First-principles data

Formula; Symmetry; Case; Theory; Remark; Mean atomic volume [Å³/atom]; measured
BaBiLi; #187; -; DFT-PBEsol; -; 32.6; -
Ba4CaO15Zr5; #65; uniaxial [001] strain of -2%; DFT-PBE; -; 14.7; -
perovskite cesium cadmium fluoride; -; +2% (111) biaxial strain; DFT (r2SCAN); -; 18.4; -
GeSiC2; P-6m2; -; PBEsol+D3(BJ)-ATM; -; 13.9; -
HfN7Nb4Ta2; #8; -0.5% (001) biaxial strain; PET-MAD-S 1.6 (machine-learned potential); -; 10.9; -
C4PtSnTa4; #156; under 3 GPa; PET-MAD-S 1.6 (machine-learned potential); -; 15.5; -
Hg3S8Zn5; #6; uniaxial [010] strain of +2%; DFT (LDA); -; 20.9; -
silicon; -; -; rSCAN; -; 20.1; volume = 20.02 Å³/atom (300 K, diffraction)
GeO8Si3; #143; -; DFT-PBEsol; -; 16.3; -
ruthenium metal; -; -2.4% (11-20) biaxial strain; DFT-PBEsol; -; 12.9; unstrained Ru (P63/mmc): volume = 13.55 Å³/atom (diffraction)
GaN3Sc2; #164; -1.2% (0001) biaxial strain; DFT (r2SCAN); -; 10.5; -
LiAlBiNbO6; Pm; -; CHGNet 0.3.0 (machine-learned potential); doubtful: it relaxed to a cell whose proportions differ from the given one's by over 8%; 12.7; -